First-principles data

SevenNet-l3i5 (machine-learned potential) run on Magnéli phase O₁₅V₈, ε_[010] = +2.25%, uniaxial finished: atomic volume = 10.7 Å^3/atom [experimental value: unstrained O15V8 (P-1): volume 9.90 Å³/atom (diffraction)]
PBEsol run on Pb3Hg2S2Te3 in Cm, -1.6% uniaxial strain along [010] finished: atomic volume = 28.2 Å^3/atom
r2SCAN+D3(BJ) run on CO₂ in No. 62 (remark: doubtful: two programs disagree under rVV10) finished: atomic volume = 14.0 Å^3/atom [experimental value: CO2 (Pa-3): volume 14.82 Å³/atom (150 K, diffraction)]
HSE06+D3 run on Bi₂Te₃ in No. 164, -1% (0001) biaxial strain finished: atomic volume = 35.1 Å^3/atom [experimental value: unstrained Bi2Te3 (R-3m): volume 33.95 Å³/atom (diffraction)]